According to PBE+D3(BJ), As1 Hg1 I1 Zn1 [P3m1] (constrained to the CdZnAsI lattice) has a mean distance to the nearest neighbour of 2.610 Å and a mean distance from the Hg site to its first shell of neighbours of 2.529 Å.

According to SevenNet-l3i5 (machine-learned potential), Al2 La1 O6 Y1 [P4/mmm] has a formation energy of -3.2 eV per atom.

At the DFT (r2SCAN) level, In1 Pb1 Si1 [P63/mmc] (external pressure of 1.5 GPa) shows a volume of 24 Å³ per atom.

According to DFT (PBEsol), GeSiO3 [Amm2] has an electron effective mass of 0.46 electron masses.

At the DFT (PBE) level, half-Heusler HfNiSi (remark: without LO-TO splitting) shows a highest zone-center phonon of 296 cm⁻¹.

According to DFT (PBE), As1 Br1 Ca1 Ti1 [Pmm2] has a density of states within about 0.2 eV of the Fermi level of 0.741 states/eV per atom, a mean Fermi velocity of 2.694 10⁵ m/s, a spin polarisation near the Fermi level of 74.47 % and a largest spin moment on one atom of 1.478 μB.

At the rigid-ion Morse (force field) level, ordered Sr0.5Ca0.5O [R-3m] (external pressure of 6 GPa) (remark: without LO-TO splitting) shows a highest zone-center phonon of 549 cm⁻¹.

At the DFT (LDA) level, ordered Sn0.25Si0.75 [P3m1] (constrained to the GeSi3 lattice) shows a density of states within about 0.2 eV of the Fermi level of 0.129 states/eV per atom, a shear modulus (Hill average) of 44.72 GPa, a Young's modulus (Hill average) of 119.8 GPa, an elastic constant C11 of 185.9 GPa, an elastic constant C12 of 107.3 GPa and an elastic constant C13 of 72.28 GPa.

At the DFT (PBE) level, Al1 C1 Ti3 [Pm-3m] (external pressure of 4 GPa) shows a volume of 14 Å³ per atom.

In the lab, Pt (Fm-3m) shows a volume of 15.09 Å³/atom (diffraction). At the PET-OMat-S (machine-learned potential) level, face-centered cubic platinum shows a volume of 16 Å³ per atom.

At the PBE+U level, F8 Li1 Mn2 Y1 [I422] shows a largest spin moment on one atom of 4.700 μB.

At the optB88-vdW level, FeI3O9 [P63] (+2.4% uniaxial strain along [0001]) (remark: not the ground state; doubtful) shows a magnetic moment of 0.4 μB per atom.

At the PBE+U level, F3 Li3 Ni4 O4 [I4/mmm] shows a largest spin moment on one atom of 1.750 μB.

At the PW91 level, Al3 Si1 Ti1 Zr3 [Pm] (remark: doubtful: it includes the strain energy of another functional's geometry) shows a formation energy of -0.4 eV per atom.

According to DFT (r2SCAN), Ca2 Cu1 Fe1 O4 [P4/mmm] (remark: doubtful: it includes the strain energy of another functional's geometry) has a formation energy of -2.2 eV per atom.

In experiments on CoFe (Pm-3m), the saturation moment per atom is 2.5 μB (ordered CsCl type, 298 K, atomically ordered, approximate value). At the DFT (LDA) level, CsCl-type CoFe shows a magnetic moment of 2.1 μB per atom.

According to DFT (PBE), cesium lead bromide (CsPbBr3) [Amm2] (remark: doubtful: it includes the strain energy of another functional's geometry) has an energy relative to the I4/mcm structure of 1.71 meV/atom.

At the MACE-MPA-0 (machine-learned potential) level, CoPt3Ge2Si2 [Pm] (remark: without LO-TO splitting) shows a highest zone-center phonon of 345 cm⁻¹.

At the DFT (PBE) level, Ga1 Mo4 S4 Se4 [Cm] (remark: doubtful: it includes the strain energy of another functional's geometry) shows a formation energy of -0.6 eV per atom.

According to r²SCAN+rVV10, Ge3 Si11 [Imm2] (external pressure of 6 GPa) has a hole mass (harmonic mean over directions) of 0.203 m_e.

At the DFT (r2SCAN) level, Y2Sc5N7 [R-3m] (-0.75% biaxial strain in the (0001) plane) shows a computed smallest direct gap of 1.132 eV.

According to PET-OMat-S (machine-learned potential), Co2 Ge1 Ni2 Si1 [P3m1] has a lowest optical phonon at the zone centre (negative if imaginary) of 107.7 cm⁻¹.

As measured, ZnCl2 (P21/c) has a volume of 25.10 Å³/atom (diffraction). According to PBE+D3(BJ), delta-zinc chloride has a volume of 25 Å³ per atom.

At the SevenNet-l3i5 (machine-learned potential) level, Mg1 O2 Pb1 [P4/nmm] (remark: doubtful: it includes the strain energy of another functional's geometry) shows a formation energy of -1.7 eV per atom.